DFT results

| compound | symmetry | system | method | remark | result | experiment |
|---|---|---|---|---|---|---|
| TaVS5 | Amm2 | - | vdW-DF-cx | - | density of states within about 0.2 eV of the Fermi energy 0.554 states/eV per atom; spin polarization ratio near the Fermi energy 32.80 %; largest on-site spin moment 0.808 μ_B | - |
| CrAgSeTe | R3m, rhombohedral | at 2 gigapascals | DFT-LDA | - | density of states within about 0.2 eV of the Fermi energy 0.428 states/eV per atom; mean Fermi speed 3.567 10⁵ m/s; spin polarization ratio near the Fermi energy 98.57 %; largest on-site spin moment 2.812 μ_B | - |
| CuNi2Co | P2/m, monoclinic | uniaxially strained by -1.6% along [010] | DFT (PBEsol) | - | density of states within about 0.2 eV of the Fermi energy 1.298 states/eV per atom; mean Fermi speed 2.413 10⁵ m/s; spin polarization ratio near the Fermi energy -71.35 %; largest on-site spin moment 1.628 μ_B; strain energy 2.619 meV per atom; uniaxial stress (tension positive) -4.998 GPa | - |
| L12 Ni3Fe | - | - | rSCAN | - | density of states within about 0.2 eV of the Fermi energy 0.591 states/eV per atom; spin polarization ratio near the Fermi energy -54.48 %; largest on-site spin moment 3.165 μ_B | ordered moment 2.75 μB (for Fe, neutron diffraction) |
| Co3Ru | P-6m2, hexagonal | - | DFT (PBE) | - | density of states within about 0.2 eV of the Fermi energy 1.210 states/eV per atom; mean Fermi speed 2.805 10⁵ m/s; spin polarization ratio near the Fermi energy -34.09 %; largest on-site spin moment 1.715 μ_B; direction-averaged Drude plasma frequency 5.685 eV; intraband plasma frequency ω_p (E ∥ ab) 6.141 eV | - |
| Ti4CdAlC2 | P-6m2 | -1.6% biaxial strain in the (10-10) plane | AM05 | - | density of states within about 0.2 eV of the Fermi energy 0.512 states/eV per atom | - |
| MoNb | P2/m, monoclinic | - | AM05 | - | density of states within about 0.2 eV of the Fermi energy 0.632 states/eV per atom | - |
| L12 Cu3Au | - | - | LAK | - | density of states within about 0.2 eV of the Fermi energy 0.276 states/eV per atom; mean Fermi speed 9.051 10⁵ m/s | - |
| BaCdSi2 | Amm2 | - | DFT (PBEsol) | - | density of states within about 0.2 eV of the Fermi energy 0.442 states/eV per atom; mean Fermi speed 5.275 10⁵ m/s | - |
| HfSiCSn | R3m, rhombohedral | - | rev-vdW-DF2 | - | density of states within about 0.2 eV of the Fermi energy 0.552 states/eV per atom | - |
| B20 AlPt | P213, cubic | at 12 gigapascals | rSCAN | doubtful | density of states within about 0.2 eV of the Fermi energy 0.140 states/eV per atom | - |
| Ga4AsSb3 | R3m, rhombohedral | - | DFT (PBE) | doubtful | density of states within about 0.2 eV of the Fermi energy 0.038 states/eV per atom | - |